DFT results

- LiRhB in Fddd: r2SCAN computed bandgap 0.00 eV
- orthorhombic PtSeS in Pnma, #62: HSE06 computed bandgap 0.99 eV
- hexagonal magnesium tungsten oxide (MgWO4) in P6_3mc, #186: PBE computed bandgap 5.10 eV [measured: MgWO4 (P2/c): optical gap 4.17 eV (at an unstated temperature, by ultraviolet–visible spectroscopy, on a sample made by solid-state reaction)]
- demicheleite-(Cl) (bismuth sulfide chloride) in Pnma, #62: HSE06 computed bandgap 2.56 eV [measured: band gap 1.89 eV (SbSI type)]
- K2PtC2 in P-3m1: PBE computed bandgap 0.92 eV
- EuRhCuP2 in P4/nmm: HSE06 computed bandgap 0.00 eV
- monoclinic Ho2Lu4O9 in Cm, #8: HSE06 (remark: 4f levels left out) computed bandgap 5.48 eV
- trigonal SrAlPbH in P3m1, #156: HSE06 computed bandgap 0.82 eV
- hexagonal NbMoN2 in P6_3/mmc, #194: PBE computed bandgap 0.00 eV
- matteuccite (NaHSO4·H2O): r2SCAN computed bandgap 6.25 eV
- orthorhombic NaCu2NbS4 in Ama2, #40: HSE06 computed bandgap 2.58 eV
- CuPt-type In0.5Ga0.5P: r2SCANh computed bandgap 1.60 eV [measured: band gap 1.8 eV (CuPt-ordered, 298 K, approximate, spontaneously ordered sample)]
- monoclinic Rb2CuTi2F12 in C2/m, #12: r2SCAN+U computed bandgap 1.53 eV
- tetragonal ZnInAlTe4 in I-4, #82: HSE06 computed bandgap 1.76 eV
- tetragonal K3CoO2 in P4_2/mnm, #136: r2SCAN+U computed bandgap 2.67 eV
- orthorhombic HfCo6Ga6 in Immm, #71: r2SCAN computed bandgap 0.00 eV